We ran GGA-PBEsol on the hafnium oxide HfO$_2$ [Pca2$_1$, #29] (+3% biaxial (001) strain at constant perpendicular cell length) and found that its calculated lowest direct bandgap is 4.588 eV. When unstrained HfO2 (monoclinic, P21/c) is measured, the smallest direct gap is 5.61 eV (powder, 300 K, diffuse reflectance).
When Ru4Pt2NiAl7 [P4mm] is calculated with GGA-PBEsol, the atomic volume is 13.3 A^3/atom.
When Ga$_2$AlNAs$_2$ [P3m1, #156] is calculated with MACE-MPA-0 (machine-learned potential), the elastic stiffness constant C$_{44}$ is 33.90 GPa.
We ran GGA-PBE on Ta$_2$CS [R$\bar{3}$m, #166] (remark: without LO-TO splitting) and found that its highest phonon wavenumber at q = 0 (without LO–TO splitting) is 688 1/cm.
When the zirconium titanium indium carbide Zr$_3$Ti$_3$In$_2$C$_2$ [P$\bar{4}$m2, #115] is calculated with GGA-PBEsol, the mean density of states in a window of roughly ±0.2 eV centred on E$_F$ is 0.636 states/eV per atom.
When Cd$_2$AsI [R$\bar{3}$m, #166] is calculated with PET-MAD-S 1.6 (machine-learned potential), the atomic volume is 26.9 A^3/atom.
We ran GGA-PBE on the sodium iron niobium oxide NaFeNb$_2$O$_6$ [P4/mmm, #123] (external pressure of 2.5 GPa) and found that its relative volume change is -1.299 %.
We ran PBE+D3(BJ) on the tungsten molybdenum sulfide WMo$_3$S$_8$ [Imm2, #44] (+1.5% strain along [100], no Poisson relaxation) and found that its m$_h$* (harmonic average over directions) is 0.668 mₑ, its E(ε) − E(0) is 2.575 meV atom⁻¹ and its stress along the uniaxial loading direction (positive for tension) is 3.353 GPa.
When Cu2NiSn [Cmcm] (+1% biaxial strain in the (001) plane) is calculated with GGA-PBE, the a-axis lattice constant is 5.423 Å, the lattice constant b is 9.715 Å, the lattice parameter c is 4.291 Å, the calculated density is 8.947 g cm⁻³, the mean distance to the closest neighbouring atom is 2.599 Å and the min. Ni–1NN distance is 2.649 Å.
When K$_2$SrH$_2$Br$_2$ [P4/mmm, #123] is calculated with r²SCAN+D3(BJ) (remark: doubtful), the lattice parameter c is 10.18 Å.
We ran GGA-PBE on ZnGeN$_2$ [P2$_1$/c, #14] and found that its calculated lowest direct bandgap is 1.698 eV. Experimentally, ZnGeN2 (beta-NaFeO2-type orthorhombic, Pna21) has a band gap of 3.4 eV (powder, UV-vis diffuse reflectance).
We ran r²SCAN on rock-salt KBr [Fm-3m] (at 1 GPa) and found that its m$_h$* (harmonic average over directions) is 1.306 mₑ and its T$_m$ is 1106 K. Measurements on KBr (NaCl type, Fm-3m) at ambient pressure find a melting point of 748 °C.
When a sheet of NbS2 is calculated with PET-OMat-S (machine-learned potential), the heat of formation is -0.99 eV per atom.
We ran GGA-PBEsol on the indium aluminum antimonide In$_2$AlSb$_3$ [I$\bar{4}$m2, #119] and found that its elastic stiffness constant C$_{33}$ is 66.97 GPa, its elastic stiffness constant C$_{44}$ is 30.16 GPa, its ν (Hill average) is 0.283, its empirical Vickers hardness estimate is 3.561 GPa, its longitudinal sound velocity v$_l$ (polycrystalline) is 3.877 km/s and its aggregate shear-wave velocity V$_S$ is 2.132 km/s.
We ran SevenNet-0 (machine-learned potential) on Al$_2$B$_3$N$_3$P$_2$ [Cm, #8] and found that its atomic volume is 9.9 A^3/atom.
When La3AlC [Pm-3m] is calculated with PBEsol+SOC, the mean density of states in a window of roughly ±0.2 eV centred on E$_F$ is 0.782 states/eV per atom.